Calculated properties

We ran DFT-PBEsol on Ca$_2$GeO$_5$Zn (space group No. 62) and found that its elastic shear modulus is 40 GPa and its Young's modulus E is 105 GPa.

We ran DFT-r2SCAN on CoFe$_2$Sn (space group No. 63) and found that its elastic shear modulus is 57 GPa and its Young's modulus E is 148 GPa.

When Hf$_2$Lu$_3$N$_5$ (space group No. 166) is calculated with DFT-r2SCAN, the elastic shear modulus is 174 GPa and the Young's modulus E is 416 GPa.

When tetragonal cesium azide is calculated with DFT-r2SCAN, the elastic shear modulus is 6 GPa and the Young's modulus E is 17 GPa.

We ran r²SCAN+rVV10 on Br$_2$NbSe$_2$ (space group No. 2) and found that its elastic shear modulus is 16 GPa and its Young's modulus E is 40 GPa.

When tetragonal terbium pyrogermanate is calculated with r²SCAN+rVV10, the elastic shear modulus is 59 GPa and the Young's modulus E is 157 GPa.

When PbPt (space group No. 194) is calculated with DFT (LDA), the elastic shear modulus is 38 GPa and the Young's modulus E is 103 GPa.

When In$_2$O$_4$W (space group No. 5) is calculated with r²SCAN+rVV10, the elastic shear modulus is 7 GPa and the Young's modulus E is 19 GPa.

When La$_2$MgO$_6$Sn (space group No. 14) is calculated with DFT-r2SCAN, the elastic shear modulus is 78 GPa and the Young's modulus E is 198 GPa.

When silver tetrachlorogallate (space group No. 112) is calculated with r²SCAN+rVV10, the elastic shear modulus is 2 GPa and the Young's modulus E is 5 GPa.

When CuNiSi (space group No. 194) is calculated with DFT-r2SCAN, the elastic shear modulus is 60 GPa and the Young's modulus E is 163 GPa.

In the lab, Y2Si2O7 (C2/m) shows a shear modulus of 65 GPa. In the lab, Y2Si2O7 (beta (type C), C2/m) shows a Young's modulus of 188 GPa (ceramic, 300 K, nanoindentation). We ran r²SCAN+rVV10 on y-yttrium disilicate and found that its elastic shear modulus is 63 GPa and its Young's modulus E is 161 GPa.

We ran DFT-r2SCAN on C$_2$S$_2$Ti$_3$ (space group No. 166) and found that its elastic shear modulus is 49 GPa and its Young's modulus E is 118 GPa.

When Mg2Zr6N9 (space group C2/m) is calculated with DFT-r2SCAN, the elastic shear modulus is 132 GPa and the Young's modulus E is 326 GPa.

When S$_4$SnY$_6$ (space group No. 63) is calculated with DFT-r2SCAN, the elastic shear modulus is 42 GPa and the Young's modulus E is 108 GPa.

We ran DFT-r2SCAN on CuK$_2$O$_4$Si (space group No. 29) and found that its elastic shear modulus is 31 GPa and its Young's modulus E is 80 GPa.